compound	space group	case	functional	remark	magnetic moment [Bohr magnetons per atom]	expt.
Cr2MoRh9	P-3m1	-	HISS	-	0.42	-
SrRhCl6	R-3m	-	AM05	-	0.12	-
FePbF6	R-3	-	DFT-LDA	-	0.50	-
TmBi2O4Br	P4/mmm	+1.5% biaxial strain in the (001) plane, other dimensions held	GGA-PBEsol	-	0.25	-
ZrNb2ReS8	P3m1	-1.6% biaxial strain in the (0001) plane	HISS	doubtful	0.16	-
GdCoGe3	Fmm2	-	PBEsol+U	-	1.41	-
Pd4Ni	I4/mmm	+2% uniaxial strain along [110]	DFT-LDA	-	0.36	-
Ti3HfCu2	P4/mmm	on the lattice of Sc3HfCu2	optPBE-vdW	-	0.23	-
ScCo2Sn	Fm-3m	+3% biaxial strain in the (001) plane, other dimensions held	DFT-LDA	-	0.26	unstrained ScCo2Sn (Fm-3m): saturation moment per atom 0.255 μB (at 4.2 or 5 K)
CaCoOS	Cmc2_1	+4.5% shear strain between [010] and [100]	vdW-DF-cx	-	0.00	-
VInSbF6	P3	-	PBEsol+U+SOC	-	0.33	-
omega-Fe	-	-	r²SCAN	-	2.82	Fe (bcc, Im-3m): saturation moment per atom 2.2 μB
L12 Mn3Ge	Pm-3m	-	optB86b-vdW	-	1.26	Mn3Ge (D0_22, I4/mmm): saturation moment per atom 0.23 μB (298 K, composition Mn3.4Ge)
ZrCr2	Fd-3m	on the lattice of NbCr2	GGA-PBEsol	-	0.00	-
RhCo3Pt2	P2/m	-	WC	-	1.10	-
Co2AlSi	Fm-3m	-	DFT-LDA	-	0.23	-
CoNi5Al2	I4/mmm	-	GGA-PBEsol	-	0.32	-
Fe2CoNi3	P2/m	on the lattice of Fe2CoPt3	DFT-LDA	-	1.58	-
GdYIr3Ga	R3m	at 12 GPa	r²SCAN+SOC	-	1.18	-
NiSiO3	R-3	-	PBEsol+U+SOC	-	0.40	-
Cr6Al2GaC3	C2/m	-	GGA-PBEsol	-	0.33	-
MnCo2Ge	Fm-3m	-4.5% biaxial strain in the (001) plane, other dimensions held	HSE	-	1.28	unstrained MnCo2Ge (Fm-3m): saturation moment per atom 1.278 μB (saturation magnetisation)
EuAgTeF	P4/nmm	on the lattice of EuAgSeF	LDA+U	-	1.75	-
CuAu-type NiPt	-	-	DFT-LDA	-	0.00	NiPt (disordered, Fm-3m): saturation moment per atom 0.25 μB (disordered, vibrating sample magnetometer)
Mo2AlNi	Cmmm	-	DFT-LDA	-	0.00	-
NiRhF6	R-3	-2.4% biaxial strain in the (0001) plane	PBEsol+SOC	-	0.33	-
CoW	Pm-3m	-	GGA-PBEsol	not the ground state	0.83	-
spinel Ni2GeO4	-	-2% biaxial strain in the (001) plane	optB86b-vdW	-	0.57	-
Ni5Al	Cmmm	-3% uniaxial strain along [001]	MS-B86bl	-	0.34	-
TaV2Pd9	P-3m1	-	MVS	-	0.31	-
CrAu5	C2/m	-	DFT-LDA	not the ground state	0.68	-
WVS3Se	P3m1	+0.5% biaxial strain in the (0001) plane	r²SCAN-L	-	0.15	-